Calculated properties

formula; symmetry; system; theory; remark; result; expt.
CdZnSi2O6; R3; +1.5% uniaxial strain along [1-100]; DFT (PBEsol); -; "c-axis lattice parameter 14.45 Å; crystallographic density Dx 5.576 g/cm3; avg. NN distance rNN 1.841 Å; minimum first-shell distance around Zn 1.956 Å; largest Zn–ligand distance in the first coordination shell 1.968 Å; strain averaged over the two transverse directions -0.445 %"; -
ordered Cd₀.₆Zn₀.₄O; R-3m; uniaxial strain ∥ [0001]: -1%; PW91; doubtful; DOS near EF (about ±0.2 eV) 0.020 states/eV per atom; -
Pt₃NiGeSi₃; Pm; uniaxial strain ∥ [100]: -2%; DFT (PBEsol); -; "lattice parameter a 5.380 Å; lattice parameter b 3.596 Å; c-axis lattice parameter 5.937 Å; crystallographic density Dx 11.58 g/cm3; avg. NN distance rNN 2.374 Å; minimum first-shell distance around Ge 2.382 Å"; -
BaSrZr₂O₆; Imm2; -; DFT (PBE); doubtful: the cell may not be fully relaxed; hole effective mass (harmonic mean over directions) 1.293 m0; -
ordered Cd₀.₅Hg₀.₅S; R3m; -; GLLB-SC; -; average electron effective mass 0.08 m0; -
TaWSe₄; P-3m1; +1% biaxial strain in (0001), no Poisson relaxation; DFT-LDA; -; computed band-gap energy 0.00 eV; -
MgMnTe₂; Pmn2₁; -; vdW-DF; not the ground state; "hole effective mass (harmonic mean over directions) 0.405 m0; largest atomic spin magnetic moment 4.684 μB"; -
ZrNbSi₂O₈; P1; constrained to the ZrTiSi₂O₈ lattice; rSCAN; -; computed band-gap energy 0.00 eV; -
L21 Co₂FeAl; -; uniaxial strain ∥ [001]: +0.5%; DFT (PBE); -; "Fermi-surface average of vF 6.375 10⁵ m/s; largest atomic spin magnetic moment 2.742 μB; strain energy 0.103 meV per atom; uniaxial stress (+ tensile, − compressive) 0.740 GPa"; CoFe0.5Al0.5 (Pm-3m): ordered moment 2.68 μB (film, 10 nm, for Fe, 300 K, XMCD sum rules)
ordered W₀.₂₅Mo₀.₇₅Se₂; Imm2; under biaxial strain of +1.6% in the (010) plane; PBE+D3(BJ); -; "lattice parameter a 3.332 Å; lattice parameter b 25.32 Å; c-axis lattice parameter 5.771 Å; crystallographic density Dx 7.529 g/cm3; avg. NN distance rNN 2.540 Å; minimum first-shell distance around W 2.539 Å"; -
Sc2O3; R-3c; -1% uniaxial strain along [1-100]; DFT (PBEsol); -; strain averaged over the two transverse directions 0.343 %; -
ScGa₂AlN₄; P-42m; at 4 GPa; DFT (PBE); -; computed direct band gap 3.069 eV; -
Sr₂ZrTiO₆; I4/m; -; GW (G0W0 from PBE); -; computed band-gap energy 4.21 eV; -
NbV₂MoO₆; R3; -; PW91; doubtful: it includes the strain energy of another functional's geometry; heat of formation -2.13 eV per atom; -
HfZrCSe; R3m; +2.4% biaxial strain in the (0001) plane; DFT (PBEsol); doubtful: the smearing may have much effect on the result; density of states at the Fermi level 0.224 states/eV per atom; -
ScBiO₂Te; I4mm; under biaxial strain of -3% in the (110) plane; PET-OMAD-S (machine-learned potential); -; lowest optical-branch frequency at the BZ center (negative for an imaginary mode) 89.90 1/cm; -